DFT results

Compound, Space group, System, measured, Functional, Remark, Result
monoclinic K2AcBiSe4, No. 10, "Sr_Ac, 1 in every 4 substituted", -, PET-OMat-S (machine-learned potential), -, ΔE_sub 1.34 eV
ScSiSe3, -, sheet, -, HSE06, -, calculated maximum bandgap in the neighbourhood of the Fermi energy 2.192 eV; calculated ε(lowest unoccupied) − ε(highest occupied) 2.192 eV
monoclinic Fr5Cl2I3, No. 12, -, -, r2SCAN, doubtful, m_h* (harmonic average over directions) 1.753 m_e
tetragonal NiTa2O6, No. 136, "Ca_Ta, 1 in every 8 substituted", -, r²SCAN+rVV10, -, total magnetization of the cell 5 Bohr magnetons; highest spin moment of any atom 1.380 Bohr magnetons
tetragonal Pd2GeSi(1 1 0) surface, No. 99, t_film = 9.6 Å, -, r2SCAN, -, ⟨d_NN⟩ 2.462 Å; film thickness measured between the outermost atomic centers 7.514 Å; min. internuclear distance 2.399 Å
WMo3C4, Pmn21, "(100) surface, 4.3 Å film", -, r2SCAN, -, WF 4.31 eV
monoclinic Ga2Se3, -, -, volume = 24.56 Å³/atom (diffraction), PBEsol, -, volume 24.5 Å^3/atom
monoclinic Ti3Mo4RuN8, No. 8, "neutral Va_N (site 6 of 8), supercell size: 32 atoms", -, r2SCAN, -, mean outward relaxation of the nearest neighbours around the defect -0.024 Å; largest atomic shift in the host crystal 0.071 Å
monoclinic CuAg3Ga2Al2Te8, No. 5, -, -, GAM, doubtful: it includes the strain energy of another functional's geometry, mixing enthalpy with respect to I-42m Cu2GaAlTe4 and I-42m Ag2GaAlTe4 7.946 meV atom⁻¹
InAl3As3Sb, P3m1, "(11-20) surface, 6.2 Å film", -, r2SCAN, -, calculated energy gap 1.05 eV
rhombohedral BaPd2Bi3, No. 166, "neutral C_i, supercell size: 24 atoms", -, r2SCAN, -, electronic DOS in a window of about ±0.4 eV centered on the Fermi energy 0.438 states/eV per atom
rhombohedral FrYS2, No. 166, -, -, HSE06, -, incompressibility 44 GPa